Calculated properties

[optB88-vdW] FeO (P4_2/mmc), fixed CuO cell: electronic DOS in a window of about ±0.2 eV centered on the Fermi energy = 1.258 states/eV per atom, Fermi-surface average of vF = 1.583 10⁵ m/s, spin polarisation in the vicinity of the Fermi level = -51.95 %, maximum local spin moment = 2.587 Bohr magnetons; vs experimental value: FeO (Fm-3m): ordered moment = 4.03 μB (for Fe, for the composition Fe₀.₉₉O, at 8 K, by neutron diffraction, on a powder)
[PBE] Sc2CO (R3m): lowest zone-centre optic mode frequency (negative when imaginary) = 134.1 cm^-1
[HSE06@PBE] ZnHgSSe (R3m): calculated bandgap energy = 1.22 eV
[rev-vdW-DF2] SnSeTe (R3m), fixed MoSeTe cell: electronic DOS in a window of about ±0.2 eV centered on the Fermi energy = 0.647 states/eV per atom, Fermi-surface average of vF = 7.200 10⁵ m/s
[PBE] Ba2SrSn3O9 (P-3m1): average volume per atom = 14.4 Å³ per atom
[PBE+U] K2Cr2Ga2O7 (P-3m1): maximum local spin moment = 2.910 Bohr magnetons
[PBE] TiSnS4 (I-4m2) (remark: doubtful): mean high-frequency relative permittivity = 14.83, n∞ (orientational average) = 3.851
[PBE] Co (Fm-3m): single-crystal elastic constant C12 = 177.2 GPa, single-crystal elastic constant C44 = 149.5 GPa, maximum local spin moment = 1.701 Bohr magnetons, Poisson's ratio from the Hill-averaged bulk and shear moduli = 0.293, speed of sound (longitudinal, polycrystalline) = 6.330 km/s, shear sound speed (polycrystalline) = 3.425 km/s; vs experimental value: C12 = 160 GPa (298 K), C44 = 92 GPa (298 K), Poisson's ratio = 0.337 (β (fcc), 298 K); Co (P63/mmc): transverse speed of sound = 3.04 km/s; Co (cubic close-packed (fcc), nanocrystalline, Fm-3m): ordered moment = 1.8 μB (film, 21.6 nm, for Co, 300 K, SQUID magnetometry); Co (hcp, P63/mmc): longitudinal speed of sound = 5798 m/s (polycrystal)
[PBE] CdZn2SnSe2Te2 (Cmm2): calculated bandgap energy = 0.39 eV
[AM05] Co3NiSi4 (R3), uniaxially strained by -1.2% along [0001]: electronic DOS in a window of about ±0.2 eV centered on the Fermi energy = 0.386 states/eV per atom, E_strained − E_unstrained = 1.618 meV/atom, σ (uniaxial, tension positive) = -4.159 GPa
[AM05] SnSi2 (I4/mmm): electronic DOS in a window of about ±0.2 eV centered on the Fermi energy = 0.455 states/eV per atom, Fermi-surface average of vF = 12.55 10⁵ m/s
[PBEsol] LaCeAl2Sn2 (P-6m2): average volume per atom = 25.1 Å³ per atom
[PET-MAD-S 1.6 (machine-learned potential)] Cs2CdSnBr2Cl4 (I4/mmm): average volume per atom = 33.4 Å³ per atom
[MACE-MPA-0 (machine-learned potential)] TiMoCo6 (P-6m2): Hill shear modulus = 90.20 GPa, E_Hill = 234.7 GPa, single-crystal elastic constant C11 = 342.1 GPa, single-crystal elastic constant C12 = 139.6 GPa, single-crystal elastic constant C13 = 115.0 GPa, single-crystal elastic constant C33 = 348.4 GPa
[PBE0@PBE] BiSbSTe2 (R3m): calculated lowest direct bandgap = 1.135 eV
[GFN1-xTB (tight binding)] InN (F-43m) (remark: without LO-TO splitting): highest Γ-point phonon frequency = 425 cm^-1; vs experimental value: InN (F-43m): highest zone-centre phonon = 457 cm⁻¹ (film, Raman scattering)